DFT results

| Formula | Space group | Case | Functional | Remark | Result | measured |
|---|---|---|---|---|---|---|
| fcc lead | - | - | GGA-PBEsol | - | shear modulus of a randomly oriented polycrystal 12.6 GPa; isotropic modulus of elasticity E 34.6 GPa; ν (polycrystalline) 0.379; elastic constant C11 55.9 GPa; elastic constant C12 43.3 GPa; elastic constant C13 43.3 GPa | shear modulus 5.4 GPa (polycrystal, rolled), Young's modulus 16 GPa, Poisson's ratio 0.42 (approximate value), C11 48 GPa (single crystal, 298 K), C12 42.3 GPa (fcc, 298 K) |
| lacunar spinel V₄GaSe₈ | F-43m | - | revTPSS | - | formation energy -0.78 eV per atom | - |
| cubic barium fluoride | - | - | rVV10 | - | formation energy -4.06 eV per atom | formation enthalpy -1208 kJ/mol (298 K) |
| rocksalt cadmium oxide | - | - | r2SCAN+D4 | - | a-axis length 4.692 Å | a = 4.69 Å |
| orthorhombic VPbO₃Cl | Pnma | - | RPBE | it relaxed far from the starting structure | volume per atom 23.0 Å^3/atom | - |
| tetragonal NaInTe₂ (sodium indium telluride) | I4/mcm | - | BLYP | - | formation energy -0.62 eV per atom | - |
| orthorhombic cobalt monoboride | Pnma | - | BLYP | - | net magnetization 0.00 μB/atom | - |
| orthorhombic antimony selenoiodide | Pnma | - | PET-OMat, harmonic, on a structure that the potential relaxed and DFT didn't | without LO-TO splitting | ω_max(Γ) 211 1/cm | SbSeI (Pnma): highest zone-centre phonon 207 cm⁻¹ (film, Raman) |
| hexagonal magnesium diboride | - | - | r2SCAN meta-GGA | - | shear modulus of a randomly oriented polycrystal 129 GPa; isotropic modulus of elasticity E 303 GPa; ν (polycrystalline) 0.173; elastic constant C11 450 GPa; elastic constant C12 51.6 GPa; elastic constant C13 34.5 GPa | shear modulus 115.3 GPa (ceramic, resonant ultrasound spectroscopy), Young's modulus 273.5 GPa (ceramic, resonant ultrasound spectroscopy), Poisson's ratio 0.183 (ceramic, resonant ultrasound spectroscopy) |
| chromium germanium carbide MAX phase | - | - | B3LYP | - | bulk modulus 134 GPa | bulk modulus 169 GPa (powder, synchrotron XRD in a diamond anvil cell to 48 GPa) |
| C15 Zn₂Zr | Fd-3m | - | PBE0 | - | characteristic Debye temperature Θ 411 K | Debye temperature 327 K (cubic Laves, MgCu2 type, calorimetric, low-temperature heat capacity) |
| ilmenite nickel titanate | R-3 | - | r2SCAN+D4 | the highest of several in any direction; with HSE06's ε∞ | zone-center LO phonon frequency 804 1/cm | - |
| L21 AlTaNi₂ | - | - | BLYP | - | volume per atom 13.9 Å^3/atom | - |
| monoclinic Hg₃Bi₂S₂Cl₈ | C2/m | lattice parameters and atomic positions from r2SCAN+rVV10 | r2SCAN+rVV10 with independent particles and HSE06's gap, where absorption reaches 1 per μm | by direct transitions alone, 0.08 eV above the indirect gap | calculated optical gap 4.12 eV | band gap 3.26 eV (optical measurement) |
| triclinic niobium pentaiodide | P-1 | - | GGA-PBE | - | volume per atom 46.6 Å^3/atom | volume 37.95 Å³/atom (diffraction) |
| YMnO3 | P63cm | - | r2SCAN0 | - | volume per atom 12.2 Å^3/atom | volume 12.41 Å³/atom (293 K, diffraction) |
| orthorhombic chromium(III) oxychloride | Pmmn | at the r2SCAN+U+rVV10 geometry | G₀W₀@HSE06 | - | calculated band gap 4.13 eV | band gap 3.2 eV |
| monoclinic Ga₄SnSe₇ (gallium tin selenide) | Pc | - | r2SCAN meta-GGA | - | formation energy -0.67 eV per atom | - |
| InZr₂C MAX phase | - | - | PBE+D3 | - | formation energy -0.76 eV per atom | - |
| D022 niobium trialuminide | - | - | BLYP | - | a-axis length 3.887 Å; lattice parameter c 8.751 Å | a = 3.845, c = 8.601 Å (D0_22) |
| monoclinic BiCsGeS₄ | P2₁/c | - | vdW-DF-cx | - | formation energy -0.72 eV per atom | - |
| hexagonal titanium aluminum carbide 312 | P6₃/mmc | - | r2SCAN meta-GGA | - | formation energy -0.88 eV per atom | - |
| hexagonal calcium fluoride phosphate | P6₃/m | - | PBE0 | - | volume per atom 12.5 Å^3/atom | volume 12.47 Å³/atom (diffraction) |
| fcc Ca | Fm-3m | - | PBE+D3 | - | net magnetization 0.00 μB/atom | - |
| BaFeSi4O10 | P4/ncc | - | r2SCAN+U | - | net magnetization 0.25 μB/atom | - |
| CaFe2O4-type strontium indate | - | - | DFT-LDA | - | formation energy -2.30 eV per atom | - |
| orthorhombic cesium tetrachlorocuprate | Pnma | - | DFT-LDA | - | shear modulus of a randomly oriented polycrystal 5.49 GPa; isotropic modulus of elasticity E 15.1 GPa; ν (polycrystalline) 0.371; elastic constant C11 31.8 GPa; elastic constant C12 9.4 GPa; elastic constant C13 16.2 GPa | - |
| monoclinic sodium antimony disulfide | C2/c | - | GGA-PBEsol | - | calculated direct gap Eg^dir 0.63 eV | NaSbS2 (alloy, Fm-3m): smallest direct gap 2.0 eV (film, optical absorption) |
| BaIn2O4 | P21/c | - | PBE+D3 | - | a-axis length 10.463 Å; cell length b 5.878 Å; lattice parameter c 14.527 Å; crystallographic angle β 109.86 degrees | - |
| topaz-OH (Al₂SiO₆H₂) | Pnma | - | BLYP | - | bulk modulus 140 GPa | - |
| Ti₂CS MAX phase | - | - | vdW-DF2 | - | longitudinal wave velocity vl 8.35 km/s; transverse speed of sound 5.07 km/s; characteristic Debye temperature Θ 703 K | longitudinal speed of sound 8.2 km/s (polycrystal), transverse speed of sound 5.2 km/s (hexagonal 211 MAX phase, ceramic, 300 K, ultrasonic echo-pulse), Debye temperature 745 K (hexagonal 211 MAX phase, ceramic, 300 K, from elastic constants, ultrasonic time-of-flight) |
| D8₈ Mn₅Si₃ | - | - | HSEsol | - | formation energy -0.21 eV per atom | formation enthalpy -200.83 kJ/mol (298 K) |